First-principles data

spinel ZnGa₂O₄ (space group No. 227) by BLYP -> incompressibility 156 GPa [expt.: bulk modulus = 233 GPa (spinel)]
Ni₃Sn₄ (space group No. 12) by vdW-DF-cx -> single-crystal elastic constant C33 182 GPa, single-crystal elastic constant C44 67.1 GPa, single-crystal elastic constant C66 50.6 GPa
pyrochlore Nd₂Zr₂O₇ by revPBE+D3 -> longitudinal elastic wave velocity 6.68 km/s, transverse speed of sound 3.74 km/s, θ_Debye 515 K [expt.: Debye temperature = 514 K (pyrochlore, powder, calorimetric, heat capacity)]
ZrS₃ (space group No. 11) by RPBE -> V/N 26.2 Å³/atom
RbInS₂ (space group No. 15) by PBE+D3 -> V/N 29.6 Å³/atom [expt.: volume = 29.33 Å³/atom (diffraction)]
ScAlO₃ perovskite by r2SCAN -> shear modulus of a randomly oriented polycrystal 133 GPa, isotropic Young's modulus 335 GPa, isotropic transverse contraction ratio 0.257, single-crystal elastic constant C11 463 GPa, single-crystal elastic constant C33 415 GPa, single-crystal elastic constant C44 129 GPa [expt.: shear modulus = 140 GPa (perovskite, isotropic aggregate)]
TaPt3 (space group P21/m) by OFR2 -> formation enthalpy -0.74 eV atom⁻¹
zinc-blende AlAs (space group F-43m) by PBE0 -> static εr 10.0 [expt.: static permittivity = 10.06 (300 K, derived from the measured refractive index)]
MnAl₂O₄ spinel by MS2 -> formation enthalpy -2.72 eV atom⁻¹ [expt.: formation enthalpy = -2100 kJ/mol (298 K)]
IrAs₃ (space group No. 204) by r2SCAN+D3 -> lattice constant a 8.477 Å [expt.: a = 8.467 Å]
PtPb (space group P63/mmc) by HSE06+D3 -> V/N 20.9 Å³/atom [expt.: volume = 21.49 Å³/atom (diffraction)]
Ni₂SiO₄ (space group No. 227) by PBE+D3 (remark: D3 may have made this false) -> m_spin(Ni) 1.55 μ_B [expt.: Ni2SiO4 (Pnma): ordered moment = 2.03 μB (for Ni, 2 K, neutron powder diffraction)]